beta-GaN by PET-OMat-S (machine-learned potential) (remark: without LO-TO splitting) => highest optical phonon frequency at Γ 513 1/cm [experimental value: highest zone-centre phonon 552 cm⁻¹]
InSb, in the GaSb lattice by PBE (remark: without LO-TO splitting) => highest optical phonon frequency at Γ 213 1/cm [experimental value: unstrained InSb (zinc blende, F-43m): highest zone-centre phonon 180 cm⁻¹ (Raman spectroscopy)]
anatase TiO2 in I41/amd, -2% biaxial strain in the (100) plane by GFN1-xTB (tight binding) (remark: without LO-TO splitting) => highest optical phonon frequency at Γ 564 1/cm [experimental value: unstrained TiO2 (anatase, I41/amd): highest zone-centre phonon 639 cm⁻¹ (powder, Raman)]
InTlBi2 in P3m1 by SevenNet-l3i5 (machine-learned potential) (remark: without LO-TO splitting) => highest optical phonon frequency at Γ 122 1/cm
MgHfO$_3$ in P4mm by LDA (remark: without LO-TO splitting) => highest optical phonon frequency at Γ 675 1/cm
K3Ta2NbO9 in P-3m1 by SevenNet-l3i5 (machine-learned potential) (remark: without LO-TO splitting) => highest optical phonon frequency at Γ 847 1/cm
Ga8Te2Se3S3 in P3m1 by PET-MAD-S 1.6+D3(BJ) (machine-learned potential) (remark: without LO-TO splitting) => highest optical phonon frequency at Γ 331 1/cm
ScI$_3$ in P$\bar{3}$1m by PBE+D3(BJ) (remark: without LO-TO splitting) => highest optical phonon frequency at Γ 253 1/cm